DFT (PBEsol) run on In2AlP3 (#164), -1% equibiaxial strain in (0001) finished: average volume per atom = 18.7 Å³/atom
HSE06 hybrid DFT run on TiPt6Si4 (P-6m2) finished: average volume per atom = 14.9 Å³/atom
Stillinger-Weber (force field) run on Cd2HgZn3S6 (P3m1) finished: average volume per atom = 22.2 Å³/atom
DFT (PBEsol) run on SrZn5 (#216) finished: average volume per atom = 18.2 Å³/atom; vs experiment: SrZn5 (Pnma): volume = 19.59 Å³/atom (diffraction)